DFT results

Calculations on Ba$_{6}$La$_{2}$Au$_{3}$ in R-3m with DFT-PBEsol yield a mean atomic volume of 45.1 A^3/atom.

Calculations on PbHgF$_{6}$ in R-3 with hybrid DFT (HSE06) yield a theoretical minimum direct band gap of 3.08 eV.

Calculations on FeGaTeO$_{6}$ in Cmmm with r2SCAN+U yield a heat of formation of -1.63 eV per atom.

With HSE06 with spin-orbit coupling, we obtain for LiBiTe$_{2}$ in P6$_{3}$mc a theoretical electronic band gap of 0.47 eV.

Calculations on Ta$_{2}$CSe$_{2}$ in P3m1 with r2SCAN+rVV10 yield a magnetic moment of 0.00 μB/atom.

Calculations on Sc$_{4}$Co$_{7}$Ge$_{6}$ in Im-3m with DFT (r2SCAN) yield a magnitude of the spin polarization at the Fermi level of 69 %.

With DFT-PBE, we obtain for Cs2NaNbSn5 in Cmcm a heat of formation of -0.18 eV per atom.

Calculations on KNa$_{2}$LiBe$_{2}$F$_{8}$ in P-3m1 with DFT (r2SCAN) yield a theoretical minimum direct band gap of 8.24 eV.

With hybrid DFT (HSE06), we obtain for Lu$_{3}$O$_{4}$Cl in Cmcm a theoretical minimum direct band gap of 5.56 eV.

Calculations on Cd$_{2}$CoFeO$_{6}$ in P-1 with r2SCAN+U yield a heat of formation of -1.13 eV per atom.

Calculations on Sr2HgO3 in Amm2 with DFT (r2SCAN) yield a heat of formation of -2.17 eV per atom.

Calculations on Na$_{2}$ZnSiS$_{4}$ in Pna2$_{1}$ with HSEsol yield a theoretical electronic band gap of 4.12 eV.

With HSEsol, we obtain for RbCdBr$_{3}$ in Pnma a theoretical electronic band gap of 4.05 eV.

With r2SCAN+U, we obtain for SrMnO$_{2}$ in P2$_{1}$/c a magnetic moment of 0.00 μB/atom.

Calculations on Sr$_{2}$SeCl$_{2}$ in P-3m1 with r2SCAN+rVV10 yield a mean atomic volume of 29.0 A^3/atom.

With PBEsol, fully quasi-harmonic, we obtain for ScHfIr$_{8}$ in Amm2 an average linear CTE at room temperature from full quasi-harmonic PBEsol calculations of 7.1 ppm/°C.

Calculations on MgIr$_{2}$ in P6$_{3}$/mmc with DFT (r2SCAN) yield a magnetic moment of 0.00 μB/atom.

Calculations on Rb$_{2}$K$_{2}$O(O$_{2}$) in Pmmm with r2SCAN+rVV10 yield a mean atomic volume of 21.8 A^3/atom.

With r2SCAN+rVV10, we obtain for K$_{35}$F$_{39}$ in P2/m a magnetic moment of 0.00 μB/atom.

With DFT (r2SCAN), we obtain for NaSbN2 in I41/amd a magnetic moment of 0.00 μB/atom.

Calculations on ZnSnN$_{2}$ in Pm with mBJ yield a theoretical mBJ band gap indirectness (E$_{dir}$ − E$_{g}$) of 0.00 eV.

Experiment gives HgCl (I4/mmm) a band gap of 3.5 eV. With r2SCAN+rVV10, we obtain for HgCl in P21/c a theoretical electronic band gap of 2.82 eV.

With r2SCAN+rVV10, we obtain for K4BeN2 in R-3m a mean atomic volume of 20.8 A^3/atom.

Calculations on Ni-lizardite (Ni$_{3}$Si$_{2}$O$_{5}$(OH)$_{4}$) with r2SCAN+U+rVV10 yield a mass per unit volume of 3.63 g/cm^3 and an E$_{hull}$ (compound itself excluded from the hull) of -27 meV atom⁻¹.

As measured, CoFe2O4 (Fd-3m) has a formation enthalpy of -1089 kJ/mol, or -1.612 eV/atom (298 K, Kubaschewski's thermochemical tables). Calculations on inverse spinel CoFe$_{2}$O$_{4}$ in P4$_{1}$22 with r2SCAN+U yield a heat of formation of -1.60 eV per atom.

With DFT (r2SCAN), we obtain for Cu3Nb4O13 in P-1 (remark: the magnetic order is undecided) a magnetic moment of 0.00 μB/atom.

With DFT (r2SCAN), we obtain for Ba$_{2}$CuReO$_{6}$ in R3m a magnetic moment of 0.00 μB/atom.

Calculations on Ta$_{4}$CN$_{3}$ in Pm-3m with DFT (r2SCAN) yield a mean atomic volume of 10.7 A^3/atom.

Calculations on Au$_{2}$Sc$_{3}$F$_{15}$ in P-1 with DFT (r2SCAN) yield a mass per unit volume of 3.68 g/cm^3, an E$_{hull}$ (compound itself excluded from the hull) of 36 meV atom⁻¹ and a cohesive energy per atom of 4.58 eV per atom.

Measurements on SnI4 (Pa-3) find a formation enthalpy of -215.3 kJ/mol. With r2SCAN+rVV10, we obtain for SnI4 in P2/c a heat of formation of -0.33 eV per atom.

Calculations on Hg$_{2}$AuGaO$_{4}$ in P2/m with DFT (r2SCAN) yield a mean atomic volume of 14.9 A^3/atom.

With HSEsol, we obtain for the potassium gold chloride KAuCl3 in I4/mmm a mean atomic volume of 28.4 A^3/atom.